HSE06 hybrid DFT run on samarium orthoaluminate (SmAlO3) (space group Pnma) (remark: 4f levels left out) finished: calculated band gap = 6.37 eV
r2SCANh run on indium orthotantalate (InTaO4) (space group Pnc2) finished: calculated band gap = 4.97 eV
r2SCAN+rVV10 run on Pb29O50 (space group C2/m) finished: calculated band gap = 0.00 eV
r2SCAN meta-GGA run on Ga2 Ge3 Ru3 (space group P-4n2) finished: calculated band gap = 0.61 eV
r2SCAN meta-GGA run on CsCuH4 (space group I4/mcm) finished: calculated band gap = 3.87 eV
HSE06 hybrid DFT run on Li1 O2 Sm1 (space group P4/mmm) (remark: 4f levels left out) finished: calculated band gap = 2.10 eV
DD-r2SCANH with spin-orbit coupling run on Ba4 In1 Nb1 O8 (space group Cmmm) finished: calculated band gap = 5.50 eV
HSE06 hybrid DFT run on BeBrCl (space group Ima2) finished: calculated band gap = 6.81 eV
r2SCAN+rVV10 run on I12 La6 Na1 Os1 (space group R-3) finished: calculated band gap = 0.83 eV
r2SCAN meta-GGA run on Ag3SbS4 (space group I-42m) finished: calculated band gap = 0.50 eV
r2SCANh run on pyrolusite (manganese(IV) oxide) finished: calculated band gap = 1.95 eV [experiment: band gap = 0.26 eV (powder)]
HSE06 hybrid DFT run on B1 Be2 F2 Li1 O3 (space group P1) finished: calculated band gap = 8.49 eV
HSE06 hybrid DFT run on N2 O1 S2 Zr3 (space group R-3m) finished: calculated band gap = 1.49 eV
r2SCAN+U run on Mn2 O5 Si1 (space group C2/c) finished: calculated band gap = 1.08 eV
DFT (PBE) run on cubic Laves phase GdIr2 finished: calculated band gap = 0.00 eV
HSE06 hybrid DFT run on Bi1 O4 Pb2 Tl1 (space group P4/nmm) finished: calculated band gap = 2.74 eV
r2SCAN+rVV10 run on vanadium(II) iodide (VI2) (space group Fd-3m) finished: calculated band gap = 2.05 eV
r2SCAN meta-GGA run on TmIrH2 (space group P4/mmm) (remark: 4f levels left out) finished: calculated band gap = 0.00 eV
r2SCAN meta-GGA run on Mo1 Os1 Re1 (space group Ama2) finished: calculated band gap = 0.00 eV
DD-r2SCANH with spin-orbit coupling run on NaLiPb2F6 (space group Fm-3m) finished: calculated band gap = 6.13 eV
DD-r2SCANH with spin-orbit coupling run on zinc blende aluminium arsenide finished: calculated band gap = 2.25 eV [experiment: band gap = 2.15 eV (300 K)]
HSE06 hybrid DFT run on Al1 In1 P2 (space group Pna2_1) finished: calculated band gap = 2.51 eV [experiment: Al0.5In0.5P (alloy, F-43m): smallest direct gap = 2.69 eV (film, 5 K)]
HSE06 hybrid DFT run on Hf2 O12 Sn3 Ta2 (space group R3m) finished: calculated band gap = 3.30 eV
r2SCAN+U run on Cs1 Mn1 O4 V1 (space group I-4) finished: calculated band gap = 3.11 eV
r2SCAN meta-GGA run on C3H7O3Br (space group P1) finished: calculated band gap = 3.57 eV
r2SCAN meta-GGA run on As1 Pd1 U1 (space group P-3m1) finished: calculated band gap = 0.00 eV
HSE06 hybrid DFT run on cubic potassium fluorogermanate finished: calculated band gap = 8.84 eV
r2SCAN meta-GGA run on Cu4 Mg5 S7 (space group P-3m1) finished: calculated band gap = 1.93 eV
HSE06 hybrid DFT run on Bi1 Cs1 Na2 (space group Fm-3m) finished: calculated band gap = 0.65 eV
HSE06 hybrid DFT run on ScHS (space group P-6m2) finished: calculated band gap = 1.70 eV
rev-vdW-DF2 run on Ag2 Br2 O4 Sr3 (space group I4/mmm) finished: calculated band gap = 0.00 eV
r2SCAN+rVV10 run on NO3Br (space group Pnma) finished: calculated band gap = 3.01 eV